DFT results

Measurements on ZnCO3 (R-3c) find a bulk modulus of 124 GPa. When smithsonite (ZnCO3) is calculated with r²SCAN+D3, Reuss's bound, as under hydrostatic pressure, the bulk elastic modulus is 135 GPa. Measurements on NbC (Fm-3m) find a volume of 11.16 Å³/atom (diffraction). When rock-salt NbC (Fm-3m) is calculated with vdW-DF3-opt2, the atomic volume is 11 Å^3/atom. When LuNi2B2C (I4/mmm) is calculated with vdW-DF2, the bulk elastic modulus is 162 GPa. When ZnSiP2 (I-42d) is measured, the bulk modulus is 97.5 GPa (powder). When chalcopyrite ZnSiP2 is calculated with SCAN, the bulk elastic modulus is 96 GPa. Experimentally, RbSc(SeO3)2 (P63mc) has an optical gap of 4.9 eV (298 K, UV-vis diffuse reflectance). We ran revPBE+D3 on RbSc(SeO3)2 (P63mc) and found that its computed band gap is 4.2 eV. We ran HSE06 hybrid DFT on K2ReH9 (P-62m) and found that its computed band gap is 6.4 eV. Measurements on UO2 (Fm-3m) find a formation enthalpy of -1084 kJ/mol (CaF2 type, 298 K). We ran r²SCAN+rVV10 on uraninite (UO2) and found that its formation energy from the elements is -3.7 eV per atom. We ran r2SCAN meta-GGA on TiN and found that its transverse optical phonon frequency at the Γ point is 523 cm^-1. Measurements on CdCr2Se4 (Fd-3m) find a Debye temperature of 237 K (polycrystal, calorimetric, low-temperature heat capacity). When CdCr2Se4 spinel is calculated with rev-vdW-DF2, the longitudinal sound velocity is 4.27 km s⁻¹, the transverse sound speed cT is 2.07 km s⁻¹ and the θD is 244 K. We ran optB88-vdW on Cs2HgCl4 (Pnma) and found that its bulk elastic modulus is 14 GPa. In experiments on AsI3 (R-3), a = 7.18 Å (hR8). When AsI3 (R-3) is calculated with r²SCAN+D4, the lattice parameter a is 7.238 Å and the cell parameter along the c axis is 20.978 Å. Experiment gives Si3N4 (hexagonal) a cohesive energy of 5.93 eV per atom (atomization energy from thermochemical data at 298 K). When γ-Si3N4 (Fd-3m) is calculated with r2SCAN meta-GGA, the energy required to separate the solid into free neutral atoms is 5.86 eV per atom. Experimentally, SnO2 (P42/mnm) has a shear modulus of 101 GPa (single crystal, Voigt-Reuss-Hill average of ultrasonic elastic constants), a Young's modulus of 263 GPa (298 K), a Poisson's ratio of 0.29 (single crystal, Voigt-Reuss-Hill average of ultrasonic elastic constants), a C11 of 261.7 GPa (cassiterite (rutile structure), 298 K), a C12 of 177.2 GPa (single crystal) and a C13 of 155.5 GPa (single crystal). We ran r²SCAN+D3 on rutile SnO2 (P4_2/mnm) and found that its modulus of elasticity in shear (isotropic) is 99.1 GPa, its isotropic Young's modulus is 257 GPa, its Poisson coefficient ν in the isotropic approximation is 0.298, its elastic stiffness coefficient c11 is 258 GPa, its elastic stiffness coefficient c12 is 180 GPa and its elastic stiffness coefficient c13 is 155 GPa. We ran MS2 on SrIn2As2 (P63/mmc) and found that its atomic volume is 28 Å^3/atom. When Cs2W3O9(TeO3) (P6_3) is calculated with r²SCAN0, the elastic stiffness coefficient c33 is 51.7 GPa, the elastic stiffness coefficient c44 is 20.2 GPa and the elastic stiffness coefficient c66 is 47.1 GPa. When Mo2N (I41/amd) is calculated with r²SCAN0, the Mo spin magnetic moment ms is 0.00 Bohr magnetons. When Na2Ta4O11 (R-3c) is calculated with rVV10, the formation energy from the elements is -2.9 eV per atom. We ran rVV10 on full-Heusler Ru2VGe and found that its atomic volume is 14 Å^3/atom. When K2EuSiSe5 (P2_1/c) is calculated with optB86b-vdW, the Eu spin magnetic moment ms is 6.75 Bohr magnetons. When BiO(IO3) (Pca2_1) is calculated with vdW-DF2, the computed minimum direct energy gap is 2.54 eV. When chalcopyrite ZnGeAs2 is calculated with r²SCAN0, the elastic stiffness coefficient c33 is 119 GPa, the elastic stiffness coefficient c44 is 61.4 GPa and the elastic stiffness coefficient c66 is 59.7 GPa. In experiments on CuCd(SeO3)2 (P21/c), the volume is 14.13 Å³/atom (293 K, diffraction). We ran r²SCANh on CuCd(SeO3)2 (P2_1/c) and found that its atomic volume is 14 Å^3/atom. Experimentally, Cu (Fm-3m) has a longitudinal speed of sound of 4660 m/s, or 4.66 km/s (ultrasonic), a transverse speed of sound of 2.26 km/s (polycrystal, 293 K) and a Debye temperature of 315 K (fcc). We ran r²SCAN+rVV10 on Cu (Fm-3m) and found that its longitudinal sound velocity is 5.20 km s⁻¹, its transverse sound speed cT is 2.54 km s⁻¹ and its θD is 371 K. When Eu3Fe5O12 (Ia-3d) is calculated with HSEsol, the computed band gap is 2.8 eV.